* NaGaI2 (Cmcm): HSE06 computed E_gap 2.34 eV
* monoclinic TlBi₂O₂Cl₅ (Cc): HSE06+D3 ΔHf -1.10 eV atom⁻¹
* SrN2 (I4/mmm), (110) surface: r2SCAN+rVV10 surface energy σ 0.59 J/m2
* tetragonal Sr₃Sc₂O₅Cl₂ (I4/mmm): DD-r2SCANH with spin-orbit coupling bandgap difference (lowest direct − fundamental, DD-r2SCANH) 0.27 eV
* (0001)-oriented trigonal LaThRu₄ surface (P3̄m1): PBE surface energy σ 1.30 J/m2
* trigonal PdHf₂S₆ (P3̄m1): HSE06 computed direct band gap 1.66 eV
* tetragonal HfCl₂F₂ (I4/mmm): r²SCAN ΔHf -3.02 eV atom⁻¹
* cubic AcTe (Fm3̄m): r²SCAN theoretical density 7.82 g/cm3, signed distance to the hull of all other phases (positive above) -87 meV atom⁻¹, cohesive energy 4.66 eV atom⁻¹, density of states at the Fermi level 0.63 per eV per atom
* 10 µm of 3C-SiC, doped to 7e15 cm⁻³: Band-to-band tunnelling model with HSE06 gap and PBE momentum matrix elements (remark: an upper limit) base-10 logarithm of the tunnel current density at breakdown -20 A/cm²
* (001)-oriented orthorhombic WIr₂ surface (Cmcm): learned potential, on a structure that it relaxed and DFT didn't MLIP adsorption energy E_ads of N at the MLIP-relaxed geometry -1.15 eV, MLIP adsorption energy E_ads of O at the MLIP-relaxed geometry -0.96 eV, E_ads(N) − E_ads(O) (MLIP relaxation and energies) -0.19 eV
* tetragonal Li₃(SO₄)F (P4/nmm): r²SCAN ΔHf -2.27 eV atom⁻¹
* monoclinic CsRbZnO₂ (C2/m): r²SCAN net spin moment 0.00 μB/atom
* rhombohedral SnSb₂Te₄ (R3̄m): r2SCAN+rVV10 atomic volume 32.5 Å3/atom; vs measured: volume = 31.94 Å³/atom (diffraction)
* cubic IrPdCu₆ (Fm3̄m): r²SCAN atomic volume 12.3 Å3/atom
* (112̄1)-oriented hexagonal LaNiZn surface (P6̄2m): PET-MAD transition-state energy for NH₃ dissociation (MLIP energies and geometries) -0.08 eV, non-dissociative NH₃ adsorption energy for structures optimised and evaluated with a machine-learning interatomic potential -0.75 eV, E_ads(dissociated NH₃, adjacent fragments, MLIP//MLIP) -1.53 eV
* Ca2CuNiN2 (Pmmm), (011) surface, no spin: r²SCAN surface energy σ 1.25 J/m2